Simulation summary

- ZnSr₂Te₂F₂ (P4̄m2), biaxial ε∥ = +3.6%, (100) plane: DFT-r2SCAN cell parameter along the c axis 9.677 Å, ρ 5.002 g/cm^3, mean nearest-neighbor separation 2.583 Å, shortest Te–X distance (X in the first shell) 2.682 Å, longest Te–X distance (X = first-shell neighbor) 2.732 Å, strain along the (100) plane normal -1.750 %
- Ru₂Mo₃Cr (R3̄m), biaxial ε∥ = +1.2%, (112̄0) plane: DFT-r2SCAN cell parameter along the c axis 12.08 Å, ρ 10.12 g/cm^3, mean nearest-neighbor separation 2.619 Å, shortest Cr–X distance (X in the first shell) 2.481 Å, longest Cr–X distance (X = first-shell neighbor) 2.495 Å, strain along the (112̄0) plane normal -0.961 %
- ZnHgMg₄Te₆ (P3m1): DFT-HSE06 (remark: doubtful: two programs disagree under PBEsol) cell parameter along the c axis 22.31 Å
- rhombohedral Bi₂Se₃ (R3̄m), +1.2% uniaxial deformation along [112̄0]: r2SCAN+D3(BJ) cell parameter along the c axis 29.13 Å, ρ 7.470 g/cm^3, mean nearest-neighbor separation 2.894 Å, shortest Bi–X distance (X in the first shell) 2.848 Å, longest Bi–X distance (X = first-shell neighbor) 3.079 Å, strain averaged over the two transverse directions -0.401 %; vs experiment: unstrained Bi2Se3 (R-3m): density 7.27 g/cm³ (solid at its melting point); unstrained Bi2Se3 (tetradymite, R-3m): a = 4.14, c = 28.7 Å (298 K)
- KCsC₈N₆ (Cm): DFT-r2SCAN (remark: doubtful: two programs disagree under PBEsol) cell parameter along the c axis 4.081 Å, K–neighbour distance averaged over the 7 closest atoms 2.955 Å
- MgZn3O4 (I-42m), +0.5% uniaxial strain along [100]: DFT-r2SCAN cell parameter along the c axis 9.084 Å, ρ 4.984 g/cm^3, mean nearest-neighbor separation 1.967 Å, shortest Mg–X distance (X in the first shell) 1.960 Å, longest Mg–X distance (X = first-shell neighbor) 1.960 Å, strain averaged over the two transverse directions -0.220 %
- In₂SeS (Cm), -2% uniaxial deformation along [010]: r2SCAN+D3(BJ) (remark: doubtful: two programs disagree under rev-vdW-DF2) cell parameter along the c axis 4.747 Å
- tetragonal ZrO₂, biaxial ε∥ = -1%, (100) plane: DFT-r2SCAN cell parameter along the c axis 5.173 Å, ρ 6.106 g/cm^3, mean nearest-neighbor separation 2.076 Å, shortest Zr–X distance (X in the first shell) 2.071 Å, longest Zr–X distance (X = first-shell neighbor) 2.088 Å, strain along the (100) plane normal 0.783 %; vs experiment: unstrained ZrO2 (tetragonal, P42/nmc): a = 3.653, c = 5.293 Å (phase stable at 1170-2370 C), density 5.86 g/cm³
- chalcopyrite AlCuTe₂, biaxial ε∥ = +1.5%, (100) plane: DFT-HSE06 cell parameter along the c axis 12.19 Å, ρ 5.121 g/cm^3, mean nearest-neighbor separation 2.625 Å, shortest Te–X distance (X in the first shell) 2.618 Å, longest Te–X distance (X = first-shell neighbor) 2.644 Å, strain along the (100) plane normal -1.652 %; vs experiment: unstrained AlCuTe2 (I-42d): a = 5.96, c = 11.78 Å (experimental value quoted from Hahn et al.); unstrained AlCuTe2 (chalcopyrite, I-42d): density 5.5 g/cm³
- Mo₈W (I4/mmm), biaxial ε∥ = +3.6%, (100) plane: DFT-r2SCAN cell parameter along the c axis 3.267 Å, ρ 10.67 g/cm^3, mean nearest-neighbor separation 2.776 Å, shortest W–X distance (X in the first shell) 2.776 Å, longest W–X distance (X = first-shell neighbor) 2.776 Å, strain along the (100) plane normal -2.175 %
- CoTiGe (P6̄2m), -3.6% uniaxial deformation along [112̄0]: DFT-r2SCAN cell parameter along the c axis 3.754 Å, ρ 7.446 g/cm^3, mean nearest-neighbor separation 2.426 Å, shortest Co–X distance (X in the first shell) 2.332 Å, longest Co–X distance (X = first-shell neighbor) 3.003 Å, strain averaged over the two transverse directions 1.138 %; vs experiment: unstrained CoTiGe (Fe2P type, hexagonal, P-62m): a = 6.222, c = 3.727 Å (X-ray diffraction)
- NbTaSi₂C₄ (P3m1), biaxial ε∥ = -4.5%, (101̄0) plane: DFT-r2SCAN cell parameter along the c axis 10.57 Å, ρ 6.803 g/cm^3, mean nearest-neighbor separation 1.902 Å, shortest Si–X distance (X in the first shell) 1.853 Å, longest Si–X distance (X = first-shell neighbor) 1.949 Å, strain along the (101̄0) plane normal 2.895 %
- rhombohedral Sb, biaxial ε∥ = +3%, (101̄0) plane: DFT-r2SCAN cell parameter along the c axis 11.97 Å, ρ 6.160 g/cm^3, mean nearest-neighbor separation 2.901 Å, shortest Sb–X distance (X in the first shell) 2.901 Å, longest Sb–X distance (X = first-shell neighbor) 3.556 Å, strain along the (101̄0) plane normal -2.045 %; vs experiment: unstrained Sb (alpha (grey), rhombohedral, R-3m): density 6.68 g/cm³ (298 K); unstrained Sb (trigonal, R-3m): a = 4.307, c = 11.273 Å
- tetragonal PbTiO3 (P4mm), +2% biaxial strain in the (110) plane: DFT-r2SCAN (remark: doubtful: two programs disagree under PBEsol) cell parameter along the c axis 4.576 Å; vs experiment: unstrained PbTiO3 (macedonite, P4mm): a = 3.898, c = 4.151 Å
- SnZnCu₂S₄ (I4̄2m), +1.5% uniaxial deformation along [100]: DFT-r2SCAN cell parameter along the c axis 10.80 Å, ρ 4.588 g/cm^3, mean nearest-neighbor separation 2.322 Å, shortest S–X distance (X in the first shell) 2.298 Å, longest S–X distance (X = first-shell neighbor) 2.442 Å, strain averaged over the two transverse directions -0.580 %; vs experiment: unstrained SnZnCu2S4 (kesterite, I-42m): a = 5.427, c = 10.848 Å (powder, X-ray diffraction), density 4.567 g/cm³ (powder, X-ray density, X-ray diffraction)
- theta-TaN, biaxial ε∥ = -0.75%, (101̄0) plane: DFT-r2SCAN cell parameter along the c axis 2.863 Å, ρ 15.20 g/cm^3, mean nearest-neighbor separation 2.213 Å, shortest Ta–X distance (X in the first shell) 2.213 Å, longest Ta–X distance (X = first-shell neighbor) 2.223 Å, strain along the (101̄0) plane normal 0.410 %; vs experiment: unstrained TaN (P-6m2): a = 2.94, c = 2.89 Å (single crystal, single-crystal XRD); unstrained TaN (ε, hexagonal, P-62m): density 13800 kg/m³
- SnLa₂SrO₆ (R3), under an applied pressure of 4 GPa: DFT-r2SCAN (remark: doubtful: two programs disagree under PBEsol) cell parameter along the c axis 14.60 Å
- O (Cmcm), under an applied pressure of 1.5 GPa: r2SCAN+D3(BJ) cell parameter along the c axis 2.982 Å, ρ 2.484 g/cm^3; vs experiment: O (solid) at ambient pressure: density 1.568 g/cm³ (0 K)
- Sr₂CsO₆I (R3): DFT-PBEsol cell parameter along the c axis 16.58 Å, ρ 4.962 g/cm^3, Sr–neighbour distance averaged over the 6 closest atoms 2.526 Å
- hexagonal TiB₂, -1.5% uniaxial deformation along [112̄0]: DFT-r2SCAN cell parameter along the c axis 3.232 Å, ρ 4.569 g/cm^3, mean nearest-neighbor separation 1.941 Å, shortest Ti–X distance (X in the first shell) 2.365 Å, longest Ti–X distance (X = first-shell neighbor) 2.382 Å, strain averaged over the two transverse directions 0.210 %; vs experiment: unstrained TiB2 (AlB2 type, P6/mmm): a = 3.025, c = 3.233 Å; unstrained TiB2 (P6/mmm): density 4.5 g/cm³ (pore-free)
- LaCaNaBr₆ (P3), biaxial ε∥ = -1.5%, (112̄0) plane: DFT-r2SCAN cell parameter along the c axis 4.505 Å, ρ 4.501 g/cm^3, mean nearest-neighbor separation 3.037 Å, shortest Ca–X distance (X in the first shell) 3.078 Å, longest Ca–X distance (X = first-shell neighbor) 3.273 Å, strain along the (112̄0) plane normal 1.739 %
- Zn₃BeTe₄ (P4̄m2), biaxial ε∥ = -2.4%, (100) plane: DFT-r2SCAN cell parameter along the c axis 11.76 Å, ρ 5.670 g/cm^3, mean nearest-neighbor separation 2.549 Å, shortest Te–X distance (X in the first shell) 2.458 Å, longest Te–X distance (X = first-shell neighbor) 2.621 Å, strain along the (100) plane normal 1.700 %
- tetragonal MoB, biaxial ε∥ = +1.6%, (100) plane: DFT-r2SCAN cell parameter along the c axis 17.24 Å, ρ 8.429 g/cm^3, mean nearest-neighbor separation 2.099 Å, shortest Mo–X distance (X in the first shell) 2.322 Å, longest Mo–X distance (X = first-shell neighbor) 2.557 Å, strain along the (100) plane normal -1.001 %; vs experiment: unstrained MoB (tetragonal, I41/amd): density 8.77 g/cm³ (X-ray density); unstrained MoB (α, MoB type, I41/amd): a = 3.11, c = 16.97 Å
- WPt2Cu (P4/mmm), +0.75% biaxial strain in the (100) plane: DFT-r2SCAN cell parameter along the c axis 7.496 Å, ρ 18.25 g/cm^3, mean nearest-neighbor separation 2.703 Å, shortest Cu–X distance (X in the first shell) 2.689 Å, longest Cu–X distance (X = first-shell neighbor) 2.800 Å, strain along the (100) plane normal -0.562 %
- PtN₂O₂ (R3̄m): HSE06+D3 (remark: doubtful: two programs disagree under rev-vdW-DF2) cell parameter along the c axis 24.50 Å
- Cu₄Hg (I4/m), -1% uniaxial deformation along [110]: DFT-r2SCAN cell parameter along the c axis 3.715 Å, ρ 11.36 g/cm^3, mean nearest-neighbor separation 2.553 Å, shortest Cu–X distance (X in the first shell) 2.521 Å, longest Cu–X distance (X = first-shell neighbor) 2.767 Å, strain averaged over the two transverse directions 0.442 %
- stannite SnCdCu₂S₄ (I4̄2m), +1.2% uniaxial deformation along [100]: DFT-r2SCAN cell parameter along the c axis 10.83 Å, ρ 4.754 g/cm^3, mean nearest-neighbor separation 2.358 Å, shortest Cd–X distance (X in the first shell) 2.547 Å, longest Cd–X distance (X = first-shell neighbor) 2.547 Å, strain averaged over the two transverse directions -0.483 %; vs experiment: unstrained SnCdCu2S4 (stannite, I-42m): a = 5.586, c = 10.834 Å (300 K), density 4.778 g/cm³ (300 K, X-ray)
- ZnPt₂TiLa (I4̄m2), biaxial ε∥ = +1.5%, (100) plane: DFT-r2SCAN cell parameter along the c axis 12.16 Å, ρ 10.71 g/cm^3, mean nearest-neighbor separation 2.709 Å, shortest La–X distance (X in the first shell) 3.175 Å, longest La–X distance (X = first-shell neighbor) 3.196 Å, strain along the (100) plane normal -2.534 %
- BeO (P4₂/mnm), biaxial ε∥ = +1.2%, (100) plane: DFT-r2SCAN cell parameter along the c axis 2.718 Å, ρ 2.864 g/cm^3, mean nearest-neighbor separation 1.626 Å, shortest O–X distance (X in the first shell) 1.626 Å, longest O–X distance (X = first-shell neighbor) 1.687 Å, strain along the (100) plane normal -0.840 %; vs experiment: unstrained BeO (β, P42/mnm): a = 4.75, c = 2.74 Å (high-temperature phase, prepared at 2100 C, X-ray diffraction); unstrained BeO (β, tetragonal, P42/mnm): density 2.69 g/cm³ (theoretical density, high-temperature phase)
- RuLaBa₂O₆ (R3̄), +1% uniaxial deformation along [112̄0]: DFT-HSE06 (remark: not the ground state) cell parameter along the c axis 14.61 Å, ρ 6.517 g/cm^3, mean nearest-neighbor separation 2.154 Å, shortest Ba–X distance (X in the first shell) 2.770 Å, longest Ba–X distance (X = first-shell neighbor) 3.198 Å, strain averaged over the two transverse directions -0.381 %
- Ti₂SiC (P4/mmm), +1% uniaxial deformation along [100]: DFT-r2SCAN cell parameter along the c axis 4.760 Å, ρ 4.223 g/cm^3, mean nearest-neighbor separation 2.369 Å, shortest C–X distance (X in the first shell) 2.369 Å, longest C–X distance (X = first-shell neighbor) 2.380 Å, strain averaged over the two transverse directions -0.254 %
- MoO₃ (P6₃), biaxial ε∥ = -2.4%, (101̄0) plane: DFT-r2SCAN cell parameter along the c axis 4.518 Å, ρ 5.066 g/cm^3, mean nearest-neighbor separation 1.759 Å, shortest Mo–X distance (X in the first shell) 1.755 Å, longest Mo–X distance (X = first-shell neighbor) 1.765 Å, strain along the (101̄0) plane normal 1.400 %; vs experiment: unstrained MoO3 (rhombic, Pnma): density 4.7 g/cm³